Simulation summary

formula & space group & theory & bulk modulus K [GPa] & lab value \\
\hline
La3ThO6I & Cmcm & DFT-r2SCAN & 58 & - \\
Bergman phase Mg₈Zn₉Al₃ & - & DFT-r2SCAN & 68 & - \\
Zn₂SiO₄ phase II & - & DFT-r2SCAN & 150 & - \\
NaWS4 & P1 & r2SCAN+rVV10 & 32 & - \\
CaAlCrO4 & Pnma & DFT-r2SCAN & 201 & - \\
BeAl2O4 & Fd-3m & DFT (LDA) & 229 & BeAl2O4 (Pnma): bulk modulus = 242 GPa (high-pressure X-ray diffraction) \\
LiBeB₅As & C2/m & r2SCAN+rVV10 & 144 & - \\
NaLiCaMo6Se8 & P1 & DFT-r2SCAN & 40 & - \\
Sc₄Hf₃O₁₂ & P1 & DFT-r2SCAN & 203 & - \\
ThCoGeN & P4/nmm & DFT-r2SCAN & 95 & - \\
Ba₇Zr(BO₃)₆ & R-3 & r2SCAN+rVV10 & 68 & - \\
GeTa₁₃Mo₇Se₃₉ & Pm & DFT-r2SCAN & 35 & - \\
Ni₉Si & P-1 & DFT-r2SCAN & 222 & - \\
NaCuIn₂S₄ & I-42m & DFT-PBEsol & 56 & - \\
Hf₂PS₂ & R-3m & r2SCAN+rVV10 & 53 & - \\
Mn₂Co₃Sb₂ & R3m & DFT-r2SCAN & 149 & - \\
Sc₄Hf₉S₂₄ & C2/m & r2SCAN+rVV10 & 42 & - \\
NaGdTi16Ge14O48 & P1 & r2SCAN+U+rVV10 & 57 & - \\
Li₂SrO₂ & P-3m1 & DFT-r2SCAN & 84 & - \\
Pt₂SnSb & Pmmn & DFT-r2SCAN & 142 & - \\
NiPt₄Te₄ & P2/m & DFT-r2SCAN & 101 & - \\
CsAl2Ti2F15 & C2 & DFT-r2SCAN & 27 & - \\
MgAl₄As₄Te & Pca2₁ & r2SCAN+rVV10 & 66 & - \\
Hf₄AlC₃ & P6₃/mmc & DFT-r2SCAN & 178 & - \\